* tetragonal SrCa$_2$Cu (space group P4mm): PET-OMat-S (machine-learned potential) volume 34.2 Å³ per atom
* cubic ordered InSb$_{0.75}$As$_{0.25}$ (space group Pm-3m): PET-OMAD-S (machine-learned potential) formation energy 0.02 eV per atom
* monoclinic InGa$_2$BAsP$_3$ (space group Cm): MS1 formation energy -0.14 eV per atom
* rhombohedral SrRuHgH$_6$ (space group R3m): GGA-PBEsol formation energy -0.25 eV per atom
* wurtzite beryllia, +4.5% shear, axes [1-100] and [11-20]: GGA-PBEsol static dielectric constant 7.1 [expt.: unstrained BeO (hexagonal, P63mc): static permittivity = 6.4]
* tetragonal SrAg$_2$Te$_2$ (space group I4/mmm): GGA-PBEsol volume 26.5 Å³ per atom
* cubic HfRuCoSi (space group F-43m): MACE-MPA-0 (machine-learned potential) volume 13.9 Å³ per atom
* Cd4HgSSeTe3 (space group Cm): SevenNet-0 (machine-learned potential) transverse speed of sound in a polycrystal 1.297 km/s, elastic Debye temperature 135.9 K
* L10 VPt, +2% uniaxial deformation along [001], cell otherwise fixed: PBEsol+D3(BJ)-ATM density of states within about 0.2 eV of the Fermi level 0.679 states/eV per atom, mean Fermi velocity 4.737 10⁵ m/s, energy relative to the unstrained cell 7.589 meV/atom, uniaxial stress, positive in tension 9.264 GPa
* LaPdMnGe2 (space group I-4m2): MACE-MPA-0 (machine-learned potential) (remark: without LO-TO splitting) highest zone-center phonon frequency 201 cm⁻¹
* trigonal GeV$_2$S$_4$Se$_2$ (space group P-3m1): HSE largest spin moment on one atom 1.274 μB
* ZrCoZn (space group Cmcm), +0.8% uniaxial strain along [001]: LDA density of states within about 0.2 eV of the Fermi level 0.586 states/eV per atom, energy relative to the unstrained cell 0.494 meV/atom, uniaxial stress, positive in tension 1.282 GPa
* trigonal PbSi$_4$C$_4$Sn (space group P3m1), with the lattice vectors of GeSi$_4$C$_4$Sn: PET-OMat-S (machine-learned potential) (remark: without LO-TO splitting) highest zone-center phonon frequency 917 cm⁻¹
* monoclinic Sc$_2$C$_3$N$_6$ (space group C2/m): GGA-PBEsol bulk modulus 125 GPa
* trigonal La$_3$LuO$_6$ (space group P3m1): LDA volume 14.7 Å³ per atom
* tetragonal MoPt$_2$Au (space group P4/mmm): r²SCAN density of states within about 0.2 eV of the Fermi level 0.623 states/eV per atom, mean Fermi velocity 5.006 10⁵ m/s
* rhombohedral CsRbHCl (space group R3m), (0001)-plane biaxial strain: +1.6%, cell clamped out of plane: GGA-PBEsol lowest optical phonon at the zone centre (negative if imaginary) 47.74 cm⁻¹
* tetragonal Hf$_2$Ir (space group I4/mmm): GGA-PBEsol (remark: without LO-TO splitting) highest zone-center phonon frequency 178 cm⁻¹
* rhombohedral KRhF$_6$ (space group R-3): HISS net magnetic moment 0.25 μB per atom
* cubic iron monosilicide (FeSi) (space group Pm-3m), +2% isotropic strain within the (110) plane: r²SCAN (remark: without LO-TO splitting) highest zone-center phonon frequency 358 cm⁻¹ [expt.: unstrained FeSi (cubic B20, P213): highest zone-centre phonon = 436 cm⁻¹ (Raman scattering)]
* cubic Ti$_3$Sn (space group Pm-3m), +0.8% isotropic strain within the (001) plane: r²SCAN density of states within about 0.2 eV of the Fermi level 1.263 states/eV per atom, mean Fermi velocity 2.119 10⁵ m/s, energy relative to the unstrained cell 0.772 meV/atom, mean in-plane stress, positive in tension 0.691 GPa
* hexagonal Sc$_2$ZnAl$_3$ (space group P6$_3$/mmc): PET-OMAD-S (machine-learned potential) shear modulus (Hill average) 55.32 GPa, Young's modulus (Hill average) 135.6 GPa, elastic constant C11 163.9 GPa, elastic constant C12 39.10 GPa, elastic constant C13 47.61 GPa, elastic constant C33 146.1 GPa
* rhombohedral HfMn$_3$CuZn (space group R3m): HSE computed band gap 0.00 eV
* monoclinic ordered InAl$_{0.5}$Ga$_{0.5}$NSb (space group Pm): PET-OMat-S (machine-learned potential) (remark: without LO-TO splitting) highest zone-center phonon frequency 819 cm⁻¹
* Hg2Zn4S5Se (space group R3m), +2% biaxial strain in the (0001) plane, other dimensions held: GGA-PBEsol lowest optical phonon at the zone centre (negative if imaginary) 23.02 cm⁻¹
* tetragonal zirconium monosulfide (ZrS) (space group P4/nmm): HSE12s density of states within about 0.2 eV of the Fermi level 0.569 states/eV per atom
* rhombohedral Zr$_4$CN$_3$ (space group R-3m), +1.5% shear, axes [0001] and [1-100]: GGA-PBEsol (remark: without LO-TO splitting) highest zone-center phonon frequency 606 cm⁻¹
* Ga2Al5P4Sb3 (space group R3m), +4.5% biaxial strain in the (11-20) plane: SevenNet-l3i5 (machine-learned potential) energy relative to the unstrained cell 33.73 meV/atom, mean in-plane stress, positive in tension 4.640 GPa
* tetragonal Cs$_2$TiIBr$_4$Cl (space group I4mm): MS1 formation energy -1.68 eV per atom
* tetragonal TiPd (space group P4/mmm): PBEsol+SOC density of states within about 0.4 eV of the Fermi level 1.293 states/eV per atom
* tetragonal Ti$_2$WIn (space group P4/mmm): PET-OMat-S (machine-learned potential) bulk modulus 131 GPa
* trigonal HfTaN$_2$ (space group P-3m1): PET-OMAD-S (machine-learned potential) (remark: without LO-TO splitting) highest zone-center phonon frequency 493 cm⁻¹